With LDA, we obtain for monoclinic ordered In0.4Ga0.6N [C2] (-1% uniaxial deformation along [010]) a mh* (harmonic average over directions) of 0.204 m_0. With PBE+U, we obtain for orthorhombic MnHgF3 [Cmcm] a magnetic moment of 0.88 Bohr magnetons per atom. Calculations on a freestanding sheet of Bi2SeTe2 with PBEsol yield an average in-plane Young's modulus of the sheet of 53.68 N/m. With GLLB-SC, we obtain for orthorhombic BeBrCl [Ima2] (+1% uniaxial deformation along [001]) an electron effective mass of 0.53 m_0. Calculations on rhombohedral AlScO3 [R3c] with PW91 yield a bulk modulus of 180 GPa. Measurements on AlScO3 (orthorhombic perovskite, Pnma) find a bulk modulus of 218 GPa (298 K). Calculations on monoclinic SnHgGa2 [Cm] with PBEsol yield a ρ_calc of 8.711 g/cc, a mean nearest-neighbour (NN) spacing of 2.757 Å, a lattice parameter a of 6.043 Å, a lattice constant b of 3.682 Å, a lattice parameter c of 8.211 Å and a ∠(a, c) of the conventional cell of 106.8 deg. Calculations on trigonal NbTi2CN2 [P-3m1] (-4.5% (0001) biaxial strain, out-of-plane dimension fixed) with PBEsol yield a calculated band gap of 0.00 eV. Calculations on trigonal MoSnS3Se [P3m1] with PBE+D3(BJ) yield a volume of 20.0 Å^3/atom. With PBE, we obtain for rhombohedral FeVO3 [R32] (remark: doubtful: it includes the strain energy of another functional's geometry) an E_f of -1.77 eV per atom. With RPBE+D3+SOC, we obtain for tetragonal ordered CdSe0.5Te0.5 [P-4m2] a volume of 32.5 Å^3/atom. With rev-vdW-DF2, we obtain for Al2B3N4P [Cm] (at 4.5 GPa) a lattice parameter a of 21.72 Å, a lattice constant b of 2.870 Å, a lattice parameter c of 3.359 Å, a ρ_calc of 2.751 g/cc, a mean nearest-neighbour (NN) spacing of 1.539 Å and a distance from boron to the closest atom in its first coordination shell of 1.391 Å. With r2SCAN+rVV10, we obtain for RuSe2 [P63/mmc] a volume of 20.5 Å^3/atom. When RuSe2 (Pa-3) is measured, the volume is 17.41 Å³/atom (diffraction). With PBE, we obtain for A15 Mo3Ga [Pm-3n] (+2.25% biaxial strain in the (001) plane) a ρ_calc of 9.414 g/cc, a mean nearest-neighbour (NN) spacing of 2.565 Å, a distance from gallium to the closest atom in its first coordination shell of 2.761 Å, a distance from gallium to the furthest atom in its first coordination sphere of 2.834 Å and a strain perpendicular to the (001) plane of -1.314 %. Calculations on monoclinic Ni8PtFe3 [C2/m] with PBEsol yield a volume of 11.1 Å^3/atom. With revTPSS, we obtain for monoclinic NiCoRu2Si8 [Cm] a density of states N(E) averaged over approximately EF ± 0.4 eV of 0.286 states/eV per atom. Calculations on NiAs-type SnAu (-1% uniaxial deformation along [11-20]) with WC yield a density of states N(E) averaged over approximately EF ± 0.2 eV of 0.323 states/eV per atom and a mean Fermi speed of 11.59 10⁵ m/s. Calculations on tetragonal Mn3K5O6 [I-42d] with r2SCAN yield a highest spin moment of any atom of 4.280 μB. Calculations on trigonal TaZr [P-3m1] with PBEsol yield an E_f of 0.25 eV per atom. With LDA, we obtain for a freestanding sheet of SnS2 (fixed WS2 cell) a density of states N(E) averaged over approximately EF ± 0.2 eV of 0.550 states/eV per atom. Calculations on trigonal AlGaInP3 [P3m1] with GFN1-xTB (tight binding) yield a Voigt–Reuss–Hill shear modulus of 32.91 GPa, an E_VRH of 85.48 GPa, a C11 of 118.0 GPa, a C12 of 47.53 GPa, a C13 of 42.84 GPa and a C33 of 134.4 GPa. With WC, we obtain for Co3ZnC [Pm-3m] a magnetic moment of 0.20 Bohr magnetons per atom. With PBEsol, we obtain for monoclinic ordered ZnGa0.5Al1.5O4 [Cm] ((100) plane strained biaxially by +0.8%) an electron effective mass of 0.29 m_0. Calculations on trigonal SnCuNi2 [P3m1] ((0001) plane strained biaxially by -1.5%) with PBE yield a lattice parameter a of 4.176 Å, a lattice parameter c of 10.52 Å, a ρ_calc of 9.396 g/cc, a mean nearest-neighbour (NN) spacing of 2.544 Å, a distance from tin to the closest atom in its first coordination shell of 2.523 Å and a distance from tin to the furthest atom in its first coordination sphere of 3.055 Å. With MACE-MPA-0 (machine-learned potential), we obtain for monoclinic Al4Ga4N3As5 [Pm] (remark: without LO-TO splitting) a top zone-centre optical mode of 534 cm^-1.